Computed values

Formula & Symmetry & Case & Functional & Average volume per atom [Å3/atom] & lab value \\
\hline
Ti$_{3}$Fe$_{4}$SiTe$_{2}$ & P3m1, No. 156 & - & r2SCAN+rVV10 & 14.4 & - \\
AuGe & Cmcm, No. 63 & - & r2SCAN & 20.9 & - \\
ZrNb$_{2}$C$_{3}$ & Immm, No. 71 & - & r2SCAN & 11.8 & - \\
MgHfNi$_{4}$ & F$\bar{4}$3m, No. 216 & - & r2SCAN & 13.0 & - \\
SrPb$_{4}$Se$_{5}$ & I4/m, No. 87 & - & r2SCAN+rVV10 & 29.3 & - \\
platinum disulphide & R$\bar{3}$m, No. 166 & - & HSE06+D3 & 18.7 & PtS2 (P-3m1): volume 18.26 Å³/atom (diffraction) \\
Sn2TeS3Cl2 & P1 & - & r2SCAN+rVV10 & 29.3 & - \\
SrAs$_{2}$ & P2$_{1}$/c, No. 14 & - & r2SCAN+rVV10 & 27.2 & - \\
Ba$_{3}$MgTiWO$_{9}$ & P6$_{3}$mc, No. 186 & - & HSE06 & 13.7 & - \\
Ba$_{4}$InSb$_{3}$O$_{12}$ & P4/mmm, No. 123 & - & r2SCAN+rVV10 & 14.7 & - \\
BeThO$_{3}$ & Pm$\bar{3}$m, No. 221 & - & HSE06 & 9.5 & - \\
Bi2O3 & Ia-3 & - & r2SCAN & 17.1 & Bi2O3 (P-421c): volume 16.88 Å³/atom (diffraction) \\
PbGeTe$_{2}$ & R3m, No. 160 & - & r2SCAN+rVV10 & 30.5 & - \\
Be$_{4}$S$_{5}$ & C2/c, No. 15 & - & r2SCAN & 15.3 & - \\
titanium(II) selenide & P$\bar{6}$m2, No. 187 & - & r2SCAN+D4 & 16.9 & TiSe (P63/mmc): volume 17.06 Å³/atom (diffraction) \\
CdInSbTe & R3m, No. 160 & no spin & r2SCAN & 35.8 & - \\
SrAg$_{2}$GeS$_{4}$ & I$\bar{4}$2m, No. 121 & - & r2SCAN & 22.5 & - \\
RuIr$_{2}$ZnGa$_{2}$Ge$_{2}$ & Pnna, No. 52 & - & r2SCAN & 15.0 & - \\
In$_{2}$SnMoS$_{2}$ & R$\bar{3}$m, No. 166 & - & r2SCAN+rVV10 & 22.2 & - \\
Ba$_{3}$LaZr$_{2}$Ti$_{2}$N$_{8}$ & Pm, No. 6 & - & r2SCAN+rVV10 & 16.3 & - \\
NaB$_{12}$ & Fm$\bar{3}$m, No. 225 & - & r2SCAN & 8.0 & - \\
TiW3P4 & P-6m2 & - & r2SCAN & 15.8 & - \\
sodium cuprate(III) & Cmcm, No. 63 & - & r2SCAN+U & 11.5 & NaCuO2 (C2/m): volume 11.45 Å³/atom (diffraction) \\
CuZn2As2O6 & Pbam & - & r2SCAN+U & 15.6 & - \\
Ca5Sm2Rh & P21/m & - & PBEsol & 36.0 & - \\
LiZn$_{2}$GaO$_{4}$ & I$\bar{4}$2m, No. 121 & - & r2SCAN & 11.3 & - \\
LiCd$_{2}$ & P6$_{2}$22, No. 180 & - & r2SCAN & 19.7 & - \\
Fe$_{2}$RuTe$_{6}$ & P$\bar{3}$1m, No. 162 & - & PBEsol & 21.2 & - \\
LuScAl2O6 & Pmn21 & - & r2SCAN & 9.6 & - \\
La$_{2}$Sc$_{2}$O & P4/mmm, No. 123 & - & r2SCAN & 24.2 & - \\
Ba$_{3}$Al$_{6}$Ge$_{2}$O$_{16}$ & P1, No. 1 & - & r2SCAN & 15.6 & - \\
indium(II) selenide & R3m, No. 160 & - & HSE06+D3 & 28.1 & - \\